DFT results

formula	space group	system	experimental value	method	remark	result
Cd<sub>4</sub>SnS<sub>5</sub>	Imm2	-	-	r²SCAN+D3(BJ)	-	cell volume per atom 26.5 A^3/atom
BaCaO₂	P6₃/mmc	-	-	HISS	-	frequency of the lowest Γ-point optical mode (negative values denote imaginary frequencies) 69.65 cm^-1
Be<sub>2</sub>Cl<sub>3</sub>I	Cm	-	-	r²SCAN+D3(BJ)	-	conduction-band effective mass 0.67 mₑ
CuBS2	I-42d	+3% biaxial strain in the (110) plane	CuBS2 (I-42d): optical gap 3.61 eV (at an unstated temperature, by diffuse reflectance, on a powder)	HSE03	-	computed minimum vertical band gap 2.715 eV
Bi<sub>2</sub>Sc<sub>2</sub>STe<sub>5</sub>	R3m	-	-	r²SCAN+rVV10	-	ρ<sub>calc</sub> 6.341 g cm⁻³; avg. NN distance r<sub>NN</sub> 2.895 Å; unit-cell parameter a 4.195 Å; unit-cell edge length c 60.71 Å; ⟨d<sub>NN</sub>⟩ (Sc site, 6-fold coordination) 2.942 Å
RbCeS<sub>2</sub>	R-3m	-	-	PBEsol+U	-	net magnetization 0.25 μB/atom
BaNb<sub>2</sub>O<sub>6</sub>	Pbam	-	BaNb2O6 (P21/c): volume 13.86 Å³/atom (diffraction)	r2SCAN	-	cell volume per atom 13.9 A^3/atom
GaAl<sub>5</sub>P<sub>6</sub>	P-4m2	-	-	HSE06	-	computed band gap E<sub>g</sub> 2.28 eV
LaIrSiP	P4/nmm	-	-	PBEsol	-	incompressibility 119 GPa
Hf<sub>4</sub>PtCo	P4/mmm	-	-	MACE-MPA-0 (machine-learned potential)	-	frequency of the lowest Γ-point optical mode (negative values denote imaginary frequencies) 53.33 cm^-1
AgIn<sub>3</sub>Sb<sub>2</sub>Te<sub>2</sub>	P-4m2	-	-	HSE06	-	computed band gap E<sub>g</sub> 0.44 eV
MgScRu	P-62m	-	-	PBEsol	-	cell volume per atom 17.4 A^3/atom
Nb4CN3	Pm	-	-	HISS+SOC	-	density of electronic states g(E) within roughly 0.2 eV on either side of the Fermi level 0.293 states/eV per atom
CaLaZnNbO<sub>6</sub>	P1	-	-	r2SCAN	doubtful	direction-averaged hole mass m<sub>h</sub> (harmonic mean) 0.734 mₑ
RbKSe	P4/nmm	-	-	r2SCAN	doubtful	direction-averaged hole mass m<sub>h</sub> (harmonic mean) 1.745 mₑ
Y<sub>3</sub>PdZn<sub>2</sub>	P-3m1	-	-	SOGGA	-	cell volume per atom 21.2 A^3/atom
Nb<sub>6</sub>Pt<sub>3</sub>CuNi<sub>2</sub>	C2/m	at 5 GPa	-	r2SCAN	-	cell volume per atom 14.9 A^3/atom
YCuGa<sub>5</sub>	P4/mmm	-	-	PET-OMat-S (machine-learned potential)	-	cell volume per atom 18.5 A^3/atom
Ti<sub>6</sub>ZnGa	Pm-3	-	-	HSE06	-	density of electronic states g(E) within roughly 0.2 eV on either side of the Fermi level 0.593 states/eV per atom; isotropic shear modulus μ (Hill approximation) 76.90 GPa; Young's modulus (Voigt–Reuss–Hill average) 190.3 GPa; second-order elastic constant C<sub>11</sub> 232.5 GPa; second-order elastic constant C<sub>12</sub> 64.82 GPa; second-order elastic constant C<sub>44</sub> 72.59 GPa
ScAgCuIn	F-43m	-	-	vdW-DF-cx	doubtful: it includes the strain energy of another functional's geometry	ΔE<sub>f</sub> -0.31 eV atom⁻¹
Sc<sub>2</sub>TeSe	P-6m2	-	-	PBEsol	-	ΔE<sub>f</sub> -1.43 eV atom⁻¹
Mg<sub>3</sub>ZnO<sub>4</sub>	Pmm2	-	-	PBEsol	without LO-TO splitting	highest phonon wavenumber at q = 0 (without LO–TO splitting) 549 cm^-1
CsRbOsO<sub>2</sub>F<sub>4</sub>	Cm	+3% biaxial strain in the (001) plane	-	MS2	-	computed band gap E<sub>g</sub> 1.69 eV
RuCoGaGe	F-43m	-	-	PBEsol	-	cell volume per atom 12.6 A^3/atom
CaCu<sub>3</sub>B	P-6m2	-	-	PBEsol	-	in-plane ρλ product 15.56 10⁻¹⁶ Ω m²; out-of-plane (c-axis) ρλ product 5.929 10⁻¹⁶ Ω m²; Poisson's ratio from the Hill-averaged bulk and shear moduli 0.341; polycrystalline longitudinal sound velocity 4.897 km/s; polycrystalline transverse sound velocity 2.406 km/s; Θ<sub>D</sub> (elastic) 334.9 K
Sc<sub>2</sub>ZrGa	P4/mmm	-	-	SevenNet-l3i5 (machine-learned potential)	-	second-order elastic constant C<sub>44</sub> 20.78 GPa; Poisson's ratio from the Hill-averaged bulk and shear moduli 0.340; polycrystalline longitudinal sound velocity 4.187 km/s; polycrystalline transverse sound velocity 2.062 km/s; Θ<sub>D</sub> (elastic) 245.7 K
HfTi<sub>3</sub>Mo<sub>2</sub>Pt<sub>2</sub>	I4mm	+2.4% biaxial strain in the (110) plane	-	r2SCAN	-	cell volume per atom 16.6 A^3/atom
AgTi<sub>2</sub>As<sub>3</sub>	P-4m2	-	-	PBEsol	-	frequency of the lowest Γ-point optical mode (negative values denote imaginary frequencies) 65.08 cm^-1
Ge3Si2C	P3m1	+1% biaxial strain in the (10-10) plane, other dimensions held	-	GFN1-xTB (tight binding)	-	frequency of the lowest Γ-point optical mode (negative values denote imaginary frequencies) 58.37 cm^-1
TiAl2Si	I4/mmm	-	-	PBEsol	-	room-temperature resistivity 30.1 μΩ-cm
Hf<sub>2</sub>ZnN	P6<sub>3</sub>/mmc	at 6 GPa	-	SCAN+rVV10	-	density of electronic states g(E) within roughly 0.2 eV on either side of the Fermi level 0.376 states/eV per atom
orthorhombic LaScO<sub>3</sub>	Pnma	+0.8% biaxial strain in the (001) plane	unstrained LaScO3 (Pnma): volume 13.31 Å³/atom (diffraction)	SevenNet-0 (machine-learned potential)	-	cell volume per atom 13.7 A^3/atom